Simulation summary

Experimentally, unstrained CdS (sphalerite, F-43m) has a band gap of 2.42 eV (298 K). We ran TPSS on cubic CdS (space group F-43m) (+1% biaxial strain in the (110) plane, other dimensions held) and found that its calculated minimum direct energy gap is 1.212 eV. We ran DD-r2SCANH on Na₆H₄IBr (space group C2/m) and found that its calculated minimum direct energy gap is 5.229 eV. We ran hybrid DFT (HSE06) on SrCaSc₂P₂O₂ (space group Pm) and found that its calculated minimum direct energy gap is 2.498 eV. When ordered AlP₀.₈Sb₀.₂ (space group Cm) is calculated with r2SCAN+D3(BJ), the calculated minimum direct energy gap is 1.067 eV. When RbCdBiI₆ (space group P312) (at 1.5 GPa) is calculated with hybrid DFT (HSE06), the calculated minimum direct energy gap is 3.454 eV. We ran hybrid DFT (HSE06) on AcBr₂I (space group Cmcm) and found that its calculated minimum direct energy gap is 4.019 eV. Measurements on unstrained CdIn2S4 (Fd-3m) find a smallest direct gap of 2.62 eV (300 K, absorption). We ran PBE0+SOC on CdIn2S4 (space group I-42m) (+3% shear strain between [001] and [100]) and found that its calculated minimum direct energy gap is 2.986 eV. When PbHgS₂ (space group P3m1) (on the lattice of CdHgS2) is calculated with v2-sregTM, the calculated minimum direct energy gap is 0.789 eV. We ran DD-r2SCANH on InAl₃As₂Sb₂ (space group R3m) and found that its calculated minimum direct energy gap is 1.273 eV. Measurements on unstrained YVO4 (I41/amd) find an optical gap of 4.0 eV (approximate absorption edge). We ran DD-r2SCANH on zircon-type YVO₄ (-3% biaxial strain in the (001) plane) and found that its calculated minimum direct energy gap is 5.479 eV. We ran GW (G0W0@HSE06) on Cs₂SCl₄IBr (space group I4mm) and found that its calculated minimum direct energy gap is 3.833 eV. When Li₂Al₂Se₃Te (space group C2) is calculated with r2SCAN+D3(BJ)-ATM, the calculated minimum direct energy gap is 3.140 eV. We ran GW (G0W0@HSE06) on NaAg₃TiS₄ (space group P-43m) and found that its calculated minimum direct energy gap is 3.389 eV. When BaSrCu2S2F2 (space group P4mm) is calculated with optB86b-vdW, the calculated minimum direct energy gap is 1.654 eV. We ran rev-vdW-DF2 on POCl (space group P4/nmm) and found that its calculated minimum direct energy gap is 1.569 eV. We ran hybrid DFT (HSE06) on AcScF₆ (space group R-3m) (at 8 GPa) and found that its calculated minimum direct energy gap is 9.056 eV. We ran hybrid DFT (HSE06) on BaLuO₆Br (space group P312) (at 6 GPa) and found that its calculated minimum direct energy gap is 3.026 eV. Experimentally, YNbO4 (C2/c) has a band gap of 4.1 eV (powder, absorption edge and luminescence excitation). We ran N12-SX on YNbO₄ (space group C2/m) and found that its calculated minimum direct energy gap is 5.702 eV. In the lab, unstrained MgSe (zinc blende, F-43m) shows a band gap of 4.05 eV (300 K). We ran hybrid DFT (HSE06) on zinc-blende MgSe (+3% biaxial strain in the (110) plane) and found that its calculated minimum direct energy gap is 3.249 eV. We ran hybrid DFT (HSE06) on NaAuF₆ (space group R-3) and found that its calculated minimum direct energy gap is 4.431 eV. We ran DFT (PBEsol) on Cu₃TaSe₄ (space group P-43m) (on the lattice of Cu3AsSe4) and found that its calculated minimum direct energy gap is 0.805 eV. We ran LAK on ordered CdS₀.₈Se₀.₂ (space group R3m) (at 4 GPa) and found that its calculated minimum direct energy gap is 1.656 eV. When stannite Cu₂CdSiTe₄ (+1% biaxial strain in the (001) plane) is calculated with B3LYP+SOC, the calculated minimum direct energy gap is 1.089 eV, the energy relative to the unstrained structure is 1.077 meV atom⁻¹ and the mean biaxial stress (tension positive) is 0.579 GPa. We ran DD-r2SCANH on InAl₄P₃As₂ (space group Imm2) (-3.6% biaxial strain in the (001) plane) and found that its calculated minimum direct energy gap is 2.634 eV.